Simulation summary

We ran DFT-PBE on WMo2B3 (Cmcm) and found that its bulk modulus is 320 GPa. When MnFeIrO6 (P42nm) is calculated with DFT-r2SCAN, the formation energy is -1.45 eV per atom. When RhPd2Be2 (I4/mmm) is calculated with DFT-r2SCAN, the bulk modulus is 194 GPa. We ran DFT-PBE on IrLi (P6̄m2) and found that its bulk modulus is 146 GPa. We ran r²SCAN+rVV10 on CuSiB6 (R-3m) and found that its density is 3.67 g/cm³ and its cohesive energy is 5.75 eV/atom. We ran r²SCAN+rVV10 on RbTe₂O₆ (Fd3̄m) and found that its formation energy is -1.32 eV per atom. When AgCuB2S4 (I-4) is calculated with r²SCANh, the calculated least direct gap is 2.92 eV, the density is 4.41 g/cm³ and the energy above competing phases is 56 meV/atom. We ran DFT-r2SCAN on Ti₂CaO₄ (Cmcm) and found that its volume is 10.7 Å³ per atom. When it is measured, the volume is 10.87 Å³/atom (diffraction). We ran RPBE on AlWTi₂ (Fm3̄m) (compare: structure) and found that its volume in RPBE is 16.41 Å³ per atom and its formation energy in RPBE is -0.234 eV per atom. When KPbLuF6 (Cmc21) is calculated with DFT-PBE, the formation energy is -3.18 eV per atom. We ran the learned potential PET-MAD (on structures that it relaxed and DFT didn't) on TiLi₂O₃ (C2/m) (ion: Li, by: vacancy) and found that its migration barrier for Li by vacancies, by a learned potential is 0.59 eV and its migration barrier for Li by vacancies in all three directions, by a learned potential is 0.98 eV. We ran r²SCAN+rVV10 on cubic Rb3Bi (Fm-3m) and found that its bulk modulus is 13 GPa. We ran DFT-r2SCAN on MgSO4 (I-4) and found that its formation energy is -2.06 eV per atom. Measurements on MgSO4 (orthorhombic) find a formation enthalpy of -1278.2 kJ/mol (298 K). When NbKSe₃ (Cmc2₁) is calculated with r²SCAN+rVV10, the magnetic moment is 0.00 μB per atom. When V₂DyCaO₆ (P1) is calculated with r²SCAN+U (remark: 4f levels left out), the calculated least direct gap is 0.63 eV. We ran DFT-r2SCAN on CsMoP2S7 (C2) and found that its magnetic moment is 0.00 μB per atom. When V₂FeS₄ (C2/m) is calculated with DFT-r2SCAN, the size of the spin polarisation at Fermi level is 0.0 %. We ran r²SCAN+rVV10 on Bi₂Ba₅O₆I₄ (C2/m) and found that its formation energy is -2.21 eV per atom. When Ta₃Ti₂C₃Br (P3̄m1) is calculated with DFT-r2SCAN, the magnetic moment is 0.00 μB per atom. We ran a test of r²SCAN+rVV10's magnetic order (no splitting calculated) on ReTaRbO₆ (Cm) and found that its mean altermagnetic splitting in HSE06 is 0.000 eV. When LiMg2MnH6 (P-3m1) is calculated with DFT-r2SCAN, the magnetic moment is 0.00 μB per atom. We ran DFT-r2SCAN on CaFeSiB3 (I4/mmm) and found that its largest atomic moment is 2.58 μB, its magnetisation is 0.00 T, its size of the spin polarisation at Fermi level is 0.0 % and its lead of parallel spins over the best other order is -34 meV per magnetic atom. When InTl₂Pt₄Rb₃ (Cmmm) is calculated with DFT-r2SCAN, the calculated band gap is 0.00 eV. We ran DFT-r2SCAN on NiY₂BaO₅ (Immm) and found that its volume is 13.6 Å³ per atom. Measurements on NiY2BaO5 (Immm) find a volume of 13.63 Å³/atom (diffraction). When Nb₅SiB₂ (I4/mcm) is calculated with the RPA on formation and cohesion (on PBEsol's orbitals), the formation energy by the RPA is -0.72 eV per atom. When KSbS₃ (Pc) is calculated with r²SCAN+rVV10, the magnetic moment is 0.00 μB per atom. When HfGeF₈ (Cccm) is calculated with r²SCAN+rVV10, the bulk modulus is 44 GPa. When RhNiSr₂O₆ (I4/m) is calculated with r²SCAN+U, the formation energy is -1.91 eV per atom. We ran PBEsol+U+V (U and V by linear response) on WI₃ (P6₃/mcm) (element: W) and found that its band gap by PBEsol+U+V is 2.31 eV. We ran DFT-r2SCAN on Ga₂CoSr₂O₇ (P4̄2₁m) and found that its formation energy is -2.21 eV per atom. We ran DFT-r2SCAN on Tl2Cu3FeSe4 (Cmme) and found that its density is 7.42 g/cm³, its energy above competing phases is -5 meV/atom, its cohesive energy is 3.42 eV/atom and its states at Fermi level is 0.37 per eV per atom. Measurements on Tl2Cu3FeSe4 (bukovite, I4/mmm) find a density of 7.4 g/cm³ (calculated from X-ray cell). We ran DFT-r2SCAN on V₂SrF₆ (P3̄1m) and found that its largest atomic moment is 2.25 μB, its magnetisation is 0.00 T and its lead of parallel spins over the best other order is -39 meV per magnetic atom.